crystal, symmetry, case, measured, method, remark, atomic volume [Å3/atom]
InxGa1−xN (x = 0.883), "P63mc, hexagonal", chemically disordered alloy, -, DFT (r2SCAN), -, 15.0
beta-Hf2O9P2, -, -, -, DFT (r2SCAN), -, 13.1
MnxZn1−xNi (x = 0.233), "Pm-3m, cubic", chemically disordered alloy, -, DFT (r2SCAN), "The cell didn't keep the structure that is given, since it was strained by 9%, so its values are those of a distorted form", 11.7
(AgxCu1−x)2ZnSiS4 (x = 0.875), "Pc, monoclinic", chemically disordered alloy, -, DFT (r2SCAN), -, 20.4
Nb2O5, C2, -, Nb2O5 (C2/c): volume = 11.91 Å³/atom (diffraction), DFT (r2SCAN), -, 11.3
Bi2S1.875Se1.125, Pnma, random alloy, -, r²SCAN+rVV10, -, 26.4
Ca(LuxAl1−x)2O4 (x = 0.625), "Pnma, orthorhombic", chemically disordered alloy, -, DFT (r2SCAN), -, 11.8
C14H6Ag2N2NiO10, "P-1, triclinic", -, "volume = 11.12 Å³/atom (298 K, diffraction)", r²SCAN+rVV10, -, 10.4
SixTc1−xC (x = 0.867), "F-43m, cubic", chemically disordered alloy, -, DFT (r2SCAN), -, 10.7
LiGa(NH2)4, P21/c, -, -, r²SCAN+rVV10, -, 8.3
(FexCr1−x)2O3 (x = 0.75), "R-3c, rhombohedral", chemically disordered alloy, -, r²SCAN+U, -, 10.0
brownmillerite Sr2In2O5, Ima2, -, volume = 15.46 Å³/atom (diffraction), DFT (r2SCAN), -, 15.6
CdSiP2, "I-42d, tetragonal", -, -, DFT (r2SCAN), -, 21.2
Cu7Ni, "Fm-3m, cubic", -, -, DFT (r2SCAN), -, 11.3
YSi1−xCox (x = 0.75), "Cmcm, orthorhombic", chemically disordered alloy, -, DFT (r2SCAN), -, 21.3
CuxAg1−xGaSe2 (x = 0.875), "I-42d, tetragonal", chemically disordered alloy, -, DFT (r2SCAN), -, 22.2
MoNb2S6, "C2/m, monoclinic", -, -, r²SCAN+rVV10, -, 19.5
zinc-blende CdTe, "F-43m, cubic", -, volume = 34.01 Å³/atom (diffraction), r²SCAN+rVV10, -, 34.6
PtFeSr2O6, "P21/c, monoclinic", -, -, DFT (r2SCAN), -, 12.1
NixRh1−xAl (x = 0.733), "Pm-3m, cubic", chemically disordered alloy, -, DFT (r2SCAN), -, 12.2
Pb0.756Mg0.244Se, Fm-3m, random alloy, -, r²SCAN+rVV10, -, 27.0
ScMnxAg1−xGe (x = 0.222), "P-62m, hexagonal", chemically disordered alloy, -, DFT (r2SCAN), -, 18.2
Ti3SBr7, P3m1, -, -, r²SCAN+U+rVV10, -, 26.6
skutterudite IrP3, -, -, -, DFT (r2SCAN), -, 16.3